HSE06 run on Rb2MnS2 (No. 72), substitutional Ba on the Rb site (Ba_Rb), x_Ba = 25% finished: computed largest E_g near the Fermi energy = 1.868 eV, computed E_LUMO − E_HOMO = 0.265 eV, net spin magnetization integrated over the cell = 9 μB, largest local magnetic moment (spin contribution) = 4.114 μB
PBE run on Bi2InSbTe6, neutral Te vacancy (next to 2 Bi and 1 In) in a sheet, 20-atom cell finished: computed largest E_g near the Fermi energy = 0.222 eV, computed E_LUMO − E_HOMO = 0.222 eV
PBEsol run on ordered Si1.5Ge1.5N4 (No. 6), neutral N monovacancy (V_N) (site 5 of 8), 28 atoms/cell finished: computed largest E_g near the Fermi energy = 0.696 eV, computed E_LUMO − E_HOMO = 0.000 eV
HSE06 run on HfZr2S5Se (P3m1) finished: computed largest E_g near the Fermi energy = 1.065 eV, computed E_LUMO − E_HOMO = 1.065 eV
HSE06@PBE run on CdZn4S4Te (No. 8), neutral Te on the S site (Te_S) (site 4 of 4), 30 atoms/cell finished: computed largest E_g near the Fermi energy = 1.024 eV, computed E_LUMO − E_HOMO = 1.024 eV
RPBE run on zinc-blende GaP, substitutional Si on the Ga site (Si_Ga), 1 out of 16 finished: computed largest E_g near the Fermi energy = 1.561 eV, computed E_LUMO − E_HOMO = 0.000 eV [measured: undoped GaP (zincblende, F-43m): band gap 2.27 eV (300 K)]
r2SCAN+rVV10 run on ordered In0.5Ga0.5N (No. 156) finished: computed largest E_g near the Fermi energy = 0.559 eV, computed E_LUMO − E_HOMO = 0.559 eV [measured: In0.5Ga0.5N (alloy, wurtzite, P63mc): band gap 1.75 eV (film, 295 K, optical absorption)]
HSE06+D3(BJ) run on HfTi3O8 (Cm), N substituting for O (site 2 of 8), 6.25% N (remark: doubtful) finished: computed largest E_g near the Fermi energy = 2.224 eV
PBE run on β-Sn3N4 (No. 176), substitutional C on the N site (C_N) (site 2 of 2), 1 out of 16 finished: computed largest E_g near the Fermi energy = 0.287 eV, computed E_LUMO − E_HOMO = 0.287 eV [measured: undoped Sn3N4 (Fd-3m): band gap 1.6 eV (powder, soft X-ray absorption and emission spectroscopy)]
r2SCAN run on moissanite-6H (SiC), substitutional Ga on the Si site (Ga_Si) (site 1 of 3), x_Ga = 16.7% finished: computed largest E_g near the Fermi energy = 1.001 eV, computed E_LUMO − E_HOMO = 0.000 eV [measured: undoped SiC (6H, P63mc): band gap 3.0 eV (UV-Vis-NIR transmission)]
r2SCAN run on c-BN, Zn substituting for B, 1 in 27 finished: computed largest E_g near the Fermi energy = 4.474 eV, computed E_LUMO − E_HOMO = 0.000 eV [measured: undoped BN (cubic, F-43m): band gap 6.5 eV]
r2SCAN+D3(BJ)-ATM run on ordered Ge0.75Si0.25O2 (No. 10), neutral Ge monovacancy (V_Ge) (site 2 of 2), 48 atoms/cell finished: computed largest E_g near the Fermi energy = 2.702 eV, computed E_LUMO − E_HOMO = 0.231 eV
r2SCANh run on normal spinel Mg2SnO4 (Fd-3m), V substituting for Sn, 1 in 4 finished: computed largest E_g near the Fermi energy = 2.866 eV, computed E_LUMO − E_HOMO = 0.676 eV, net spin magnetization integrated over the cell = 1 μB, largest local magnetic moment (spin contribution) = 0.933 μB
r2SCAN0 run on MgSn3Zn2O6 (No. 6) finished: computed largest E_g near the Fermi energy = 3.119 eV, computed E_LUMO − E_HOMO = 3.119 eV
HSE06@PBE run on SiS2-type BeCl2 finished: computed largest E_g near the Fermi energy = 7.858 eV, computed E_LUMO − E_HOMO = 7.858 eV
PBE+D3 run on In3GaSe2S2 (No. 156), biaxially strained by -3% in the (0001) plane finished: computed largest E_g near the Fermi energy = 1.195 eV, computed E_LUMO − E_HOMO = 1.195 eV